Computed values

Compound, Space group, Case, Method, Remark, Result, experiment
D03 Fe3Ga, -, -, GGA-PBEsol, -, D(E) averaged from about 0.4 eV below to about 0.4 eV above EF 0.995 states/eV per atom; spin polarization around the Fermi energy -24.39 %; maximum site-projected spin moment 2.411 μ_B, "ordered moment 2.18 μB (for Fe, 298 K, site D)"
YAgS2, P3m1, "(11-20) surface, 10.0 Å film", GGA-PBEsol, -, surface energy γ 0.7 J m-2, -
Ba2LaFeO6, Fm-3m, -, LDA+U, not the ground state, maximum site-projected spin moment 2.799 μ_B, -
Zr3TiO8, Pm, -, r²SCAN, -, energy at which optical absorption first reaches 10 per micrometre 3.839 eV; reflectivity at 589 nm 14.45 %; k (589 nm) 0.000; RI at 193 nm 2.417; k (193 nm) 1.304, -
MnCo4Ni4, -, "(100) slab, ~11 Å thick, indexed on the ordered crystal's axes, outermost Ni replaced by Fe", HSE, -, theoretical band gap 0.0 eV, -
In6AlSb7, R3, "neutral antimony self-interstitial (Sb_i), vs. pure elements, 42 atoms/cell", GGA-PBEsol, -, formation energy E_f 2.2 eV, -
Cu6Zn5Al, C2/m, -, r2SCAN+rVV10, -, D(E) averaged from about 0.4 eV below to about 0.4 eV above EF 0.221 states/eV per atom, -
(010) AlBN2 surface, Pc, 16.9 Å thick film, HISS, -, ionisation energy 6.1 eV, -
(010) Cu2SiSe3 surface, Imm2, 11.5 Å thick film, r2SCAN+D3(BJ)-ATM, -, E_vac − E_CBM 4.4 eV, -
(100) PtAl3 surface, Pnma, 13.7 Å thick film, GGA-PBEsol, -, average nearest-neighbour interatomic distance 2.504 angstrom; film thickness (nucleus to nucleus) 12.02 angstrom; minimum nearest-neighbour distance 2.467 angstrom, -
BaSrCaAg3O6, Cm, -, r²SCAN, doubtful: the cell and its end members may not have kept one structure, formation energy referenced to the C2/m phases of BaSr2Ag3O6 and BaCa2Ag3O6 0.889 meV/atom, -
WRu3, I4/mmm, "(100) surface, 3.8 Å film", optB88-vdW, -, D(E) averaged from about 0.2 eV below to about 0.2 eV above EF 1.596 states/eV per atom, -
Mg2MnI6, P-31m, -, SCAN+rVV10, -, net spin moment 0.6 Bohr magnetons per atom, -
Rh3Pt, I4/mmm, "neutral rhodium vacancy defect (Vac_Rh) (site 2 of 2), periodic cell with 32 atoms", r2SCAN+D3(BJ), -, D(E) averaged from about 0.4 eV below to about 0.4 eV above EF 1.429 states/eV per atom, -
cubic gadolinium(III) oxide, -, -, r²SCAN, -, theoretical maximum gap around the Fermi energy 3.803 eV; theoretical energy gap between occupied and unoccupied states 3.803 eV, band gap 5.3 eV (bixbyite)
alpha-copper(II) orthovanadate, P-1, -, HSE, -, theoretical maximum gap around the Fermi energy 2.800 eV; theoretical energy gap between occupied and unoccupied states 2.800 eV; maximum site-projected spin moment 0.747 μ_B, "band gap 2.18 eV (powder, diffuse reflectance)"
NbWMo2, F-43m, "substitutional zirconium impurity at the tungsten site (Zr_W), 1 in every 8 substituted", HSE, -, D(E) averaged from about 0.4 eV below to about 0.4 eV above EF 0.463 states/eV per atom, -
ScAuAgGa, F-43m, -, r2SCAN+SOC, -, D(E) averaged from about 0.2 eV below to about 0.2 eV above EF 0.352 states/eV per atom; mean carrier speed at the Fermi energy 6.459 10⁵ m/s, -
(010) orthorhombic TlO4Cl surface, -, 8.6 Å thick film, HISS, doubtful: it includes the strain energy of another functional's geometry, surface energy γ 0.1 J m-2, -
RuSn2, I4/mcm, -, GGA-PBEsol, -, volume per atom 19 Å^3/atom, volume 19.37 Å³/atom (diffraction)
Ta3Nb2Au, P4/mmm, "neutral gold vacancy defect (Vac_Au), vs. pure elements, 24 atoms/cell", r²SCAN, -, formation energy E_f 2.3 eV, -
monoclinic double perovskite Sr2ScNbO6, -, "substitutional sulfur impurity at the oxygen site (S_O) (site 2 of 3), 1 in every 24 substituted", DD-RSH-CAM, doubtful: the cell may not be fully relaxed, theoretical maximum gap around the Fermi energy 4.951 eV; theoretical energy gap between occupied and unoccupied states 4.951 eV, -
RuPt5, P4/mmm, -, LDA (VWN), -, D(E) averaged from about 0.2 eV below to about 0.2 eV above EF 1.416 states/eV per atom, -
Mg3Pt4Zn, Fmmm, -, r²SCAN, -, volume per atom 15 Å^3/atom, -
HfTa4VC4, P2/m, -, r2SCAN+D3(BJ)-ATM, -, D(E) averaged from about 0.4 eV below to about 0.4 eV above EF 0.317 states/eV per atom, -
Zr3Ga5, Cmcm, -, r²SCAN, -, volume per atom 18 Å^3/atom, -
FeCoHfSi2, I-4m2, -, r²SCAN, -, a-axis lattice constant 3.765 angstrom; c lattice constant 9.318 angstrom, -
Sc4Si3Ge, Cm, -, MACE-MPA-0 (machine-learned potential), -, vt (polycrystal) 4.283 km/s; Debye temperature ΘD from the average sound velocity 533.8 K, -
MgGa2Se2Te2, P1, "neutral Ga vacancy (site 1 of 2), 35-atom cell", r2SCAN+D4, -, cell spin magnetic moment 1 μ_B; maximum site-projected spin moment 0.317 μ_B, -
Ga2Sn2Bi, P4/mbm, -, DFT-LDA, -, D(E) averaged from about 0.2 eV below to about 0.2 eV above EF 0.489 states/eV per atom, -
ZrTa2Ir9, P4/mmm, -, HSE, -, D(E) averaged from about 0.4 eV below to about 0.4 eV above EF 0.292 states/eV per atom, -
moissanite-6H (carborundum), -, -, HISS, -, theoretical maximum gap around the Fermi energy 3.455 eV; theoretical energy gap between occupied and unoccupied states 3.455 eV, "band gap 3.03 eV (6H, 0 K, indirect)"